Calculated properties

HSE06+BSE run on ZrIn2F6 (space group P-3m1, no. 164), -1.2% (0001) biaxial strain finished: lowest direct exciton binding energy = 0.733 eV, excitation energy of the lowest-lying bright excitonic state = 3.553 eV, index of refraction n at a wavelength of 589 nm accounting for electron-hole attraction = 2.241
HSE06 run on Al2GaN3 (space group I-4m2, no. 119), uniaxial strain ∥ [100]: +2.4% finished: calculated VBM–CBM gap = 4.43 eV [experiment: Al2GaN3 (alloy, P63mc): band gap = 4.87 eV (film, optical transmittance and reflectance)]
r2SCAN0 run on α-germanium telluride, ε_biax = -2.4% in the (10-10) plane, all other strains zero finished: calculated min. direct gap = 1.435 eV
PBEsol run on MoFr2OCl5 (space group I4mm, no. 107) finished: compression modulus = 11 GPa
PBEsol run on PdHf4 (space group I4/mmm, no. 139) finished: enthalpy of formation = -0.28 eV atom⁻¹
PBEsol run on InAg2O4 (space group I4_1/a, no. 88) finished: enthalpy of formation = -0.61 eV atom⁻¹
r²SCAN run on GaRu2W (space group Fm-3m, no. 225) finished: atomic volume = 14.2 Å^3/atom
PBEsol run on Hg2Cd2BeSe5 (space group I-4m2, no. 119) finished: atomic volume = 25.9 Å^3/atom
r²SCAN run on PdNi3Pt4Si4 (space group I-42m, no. 121) finished: density = 12.38 g/cm^3, mean distance to the closest neighbouring atom = 2.327 Å, lattice parameter a = 5.096 Å, c = 12.14 Å, average distance from Ni to its 12 nearest neighbors = 2.578 Å, average distance from Pd to its 12 nearest neighbors = 2.613 Å
r2SCAN-L run on SnCsTeS2 (space group P1, no. 1) finished: atomic volume = 36.7 Å^3/atom
HSE06 run on chalcopyrite cadmium germanium phosphide finished: calculated VBM–CBM gap = 1.67 eV [experiment: band gap = 1.8 eV]
r2SCAN+D3(BJ) run on Hf6W3PdAu2 (space group Cmmm) finished: enthalpy of formation = -0.30 eV atom⁻¹
r²SCAN run on lithium niobate-type zinc metagermanate, shear strain of +1.8% between the [1-100] and [11-20] directions finished: calculated VBM–CBM gap = 2.43 eV
LDA run on carbon (space group Fd-3m, no. 227), uniaxial strain ∥ [111]: -2.4% finished: energy relative to the unstrained structure = 13.25 meV per atom, uniaxial tensile stress (negative in compression) = -31.96 GPa
r²SCAN run on Hf2Pd (space group I4/mmm) finished: density = 13.31 g/cm^3, mean distance to the closest neighbouring atom = 2.876 Å, lattice parameter a = 3.268 Å, c = 10.83 Å, average nearest-neighbor distance at the 9-coordinate Hf site = 2.997 Å [experiment: a = 3.251, c = 11.061 Å (X-ray powder diffraction)]
AM05 run on Al2Se5 (space group I4/m), +2% uniaxial strain along [100] finished: energy relative to the unstrained structure = 1.077 meV per atom, uniaxial tensile stress (negative in compression) = 0.774 GPa